hybrid DFT (HSE06) predicts that Tm2O2S [P-3m1] has a phonon thermal conductivity in the direction of highest conductivity at 300 K from HSE06 Boltzmann transport calculations of 16.64 W/mK.

AMSET (on r2SCAN's bands) gives CdGeTeO6 [P312] an electron drift mobility in the photodiode of 91.7 cm²/(V s) and a μp in the photodiode of 3.5 cm²/(V s).

r2SCAN+rVV10, from the Fermi surface gives Ba6Bi3O2 [I4/mmm] an average Drude plasma frequency of 1.58 eV.

Meep, on r2SCAN predicts that MnFe3Al4 [I4/mmm] (gap: HSE06, wavelength: 193, period: 100, width: 30, height: 250) has an extinction ratio of the wire grid at 193 nm of 40.8 dB and a wire-grid polarizer transmittance at 193 nm of 15 %.

DFT (r2SCAN) predicts that CsY(SeO3)2 [Pa-3] has a density of 4.55 g cm⁻³, a decomposition energy ΔEd (compound minus competing phases) of -30 meV/atom and a cohesive energy (E_coh) of 4.62 eV/atom.

isotropic Eliashberg theory in r2SCAN gives CrB-type SrSi a superconducting critical temperature Tc from the isotropic Eliashberg equations of 0.0 K.

r2SCAN+rVV10 predicts that Li2In2GeS6 [Cc] has a G-modulus of 19 GPa and a Young's modulus E of 47 GPa.

DFT (r2SCAN) gives the (100) surface of Ca3ZnO4 [Cm] (remark: may be polar) a surface formation energy of 0.75 J/m2.

DFT (r2SCAN) gives Pd6Ag3Sb [C2/m] a spectral bandwidth of optical hyperbolicity of 0.00 eV, a C* of 5.5, a L* value of 83, a CIE a* of -1, a CIELAB b* of 5 and a lowest principal plasma energy of 3.78 eV.

hybrid DFT (HSE06) gives ScInN2 [Pmc2_1] a phonon thermal conductivity in the direction of highest conductivity at 300 K from HSE06 Boltzmann transport calculations of 59.27 W/mK.

PBE0 predicts that columbite MgNb2O6 has a volume of 11.3 A^3/atom. Experiment gives it a volume of 11.31 Å³/atom (diffraction).

r2SCAN+rVV10 gives Gd2Os [I4/mmm] an enthalpy of formation of -0.13 eV/atom.